Q: What does evGW@r2SCAN give for Cs2YScS4 (P-3m1, trigonal)?
A: The calculated smallest direct gap is 4.915 eV.

Q: What does MN15-L give for BiCuSeO (P4/nmm)?
A: The calculated smallest direct gap is 0.883 eV.

Q: What does mBJ give for delafossite copper indium oxide?
A: The calculated smallest direct gap is 1.612 eV.

Task: estimate the TM result for Y2CN2O2 (P-3m1, trigonal).
Answer: calculated smallest direct gap 3.779 eV

Task: estimate the evGW0@PBEsol result for YHBr2 (P63/mmc, hexagonal).
Answer: calculated smallest direct gap 5.529 eV

Q: What does DSH give for MgSnO3 (magnesium metastannate) (P21/m, monoclinic) (uniaxially strained by -1.6% along [010])?
A: The calculated smallest direct gap is 6.079 eV.

Q: What does r2SCANh give for ScAuGe (F-43m)?
A: The calculated smallest direct gap is 1.357 eV.

Q: What does DD-PBE0 give for MgAcGeBr (R-3m, rhombohedral) (P = 1.5 GPa)?
A: The calculated smallest direct gap is 1.551 eV.

Q: What does MN15 give for AgIn3As2S2 (P-4m2) (at 4.5 GPa)?
A: The calculated smallest direct gap is 2.230 eV.

Task: estimate the DSH result for Ba4AsI5 (C2/m).
Answer: calculated smallest direct gap 3.267 eV

Task: estimate the HSEsol result for Rb2Cu2HfS4 (C222, orthorhombic) (uniaxially strained by -1.5% along [001]).
Answer: calculated smallest direct gap 3.424 eV, energy relative to the unstrained cell 1.229 meV/atom and uniaxial stress, positive in tension -1.110 GPa

Q: What does HSE06+D3 give for ε-indium monoselenide (P-6m2, hexagonal) (uniaxially strained by +2.4% along [0001])?
A: The calculated smallest direct gap is 1.391 eV.
When unstrained InSe (P-6m2) is measured, the band gap is 1.31 eV (4 K, near-band-edge photoluminescence peak).

Q: What does GW (G₀W₀@PBE) give for Rb2ZrBr5I (I4mm, tetragonal)?
A: The calculated smallest direct gap is 4.447 eV.

Task: estimate the DFT-HSE06 result for Li3TaO4 (lithium orthotantalate) (C2/m, monoclinic) (biaxially strained by +1% in the (001) plane).
Answer: calculated smallest direct gap 3.981 eV
Measurements on unstrained Li3TaO4 (alloy, Fm-3m) find a smallest direct gap of 4.95 eV (diffuse reflectance).

Task: estimate the HSE06+D3(BJ) result for ordered Si0.75Ge0.25TeI (P1, triclinic) (biaxially strained by -1.5% in the (010) plane).
Answer: calculated smallest direct gap 1.308 eV, energy relative to the unstrained cell 1.802 meV/atom and mean in-plane stress, positive in tension -0.621 GPa

Q: What does TM give for InAl2N3 (P-3m1, trigonal) (P = 1.5 GPa)?
A: The calculated smallest direct gap is 3.032 eV.

Task: estimate the DFT-r2SCAN result for AgBSe2 (Cc) (at 4 GPa).
Answer: calculated smallest direct gap 1.492 eV

Task: estimate the DFT-HSE06 result for Na2InAsIBr5 (P1).
Answer: calculated smallest direct gap 1.871 eV

Q: What does DFT-PBEsol give for PoO2 (polonium dioxide) (Fm-3m, cubic) (biaxially strained by +3% in the (001) plane)?
A: The calculated smallest direct gap is 2.015 eV.

Q: What does DFT-HSE06 give for Pb2AlTaO6 (P4/mmm, tetragonal)?
A: The calculated smallest direct gap is 2.553 eV.

Q: What does DFT-HSE06 give for RbZnInBr6 (P312, trigonal)?
A: The calculated smallest direct gap is 3.963 eV.

Task: estimate the HSE12 result for ScAl2N3 (P3m1, trigonal) (P = 16 GPa).
Answer: calculated smallest direct gap 4.700 eV

Task: estimate the B1WC result for CaAl2O4 (monocalcium aluminate) (P21/m, monoclinic) (uniaxially strained by -1.2% along [100]).
Answer: calculated smallest direct gap 6.652 eV

Q: What does B1WC give for Li5NBr2 (Immm, orthorhombic) (under +2.25% shear between [010] and [100])?
A: The calculated smallest direct gap is 3.476 eV, the energy relative to the unstrained cell is 0.677 meV/atom and the shear stress is 0.577 GPa.